Calculated properties

formula; symmetry; system; functional; remark; maximum zone-center phonon frequency (no LO-TO splitting) [cm⁻¹]; experiment
NbMo3N4; P-6m2; -; PBEsol; without LO-TO splitting; 626; -
CuZnP; No. 216; -; r2SCAN; without LO-TO splitting; 208; -
InAl2P2As; No. 119; -; PBEsol; without LO-TO splitting; 418; -
rocksalt titanium carbide; No. 225; pressurized to 6 GPa; MACE-MPA-0 (machine-learned potential); without LO-TO splitting; 484; -
InGaNAs; No. 156; -; PBEsol; without LO-TO splitting; 474; -
hcp magnesium; No. 194; under biaxial strain of +3% in the (10-10) plane; PBE+rVV10L; without LO-TO splitting; 228; unstrained Mg (hcp, P63/mmc): highest zone-centre phonon = 7.23 THz (290 K, Γ3+ mode, from force-constant fit to measured phonon data)
Ti2Cd; No. 139; -; PBEsol; without LO-TO splitting; 274; -
iron pyrite (FeS2); -; -; PBEsol; without LO-TO splitting; 441; highest zone-centre phonon = 430 cm⁻¹ (pyrite, cubic, single crystal, 300 K, micro-Raman)
L12 scandium trialuminide; No. 221; pressurized to 15 GPa; PBEsol; without LO-TO splitting; 409; -
antifluorite lithium selenide; -; [111] axis strained uniaxially by -2%; PBEsol; without LO-TO splitting; 365; -
L12 ScGa3; No. 221; under biaxial strain of -0.75% in the (111) plane; PBE; without LO-TO splitting; 244; -
Hf3VN4; Pm-3m; -; PET-OMat-S (machine-learned potential); "not the ground state; without LO-TO splitting"; 529; -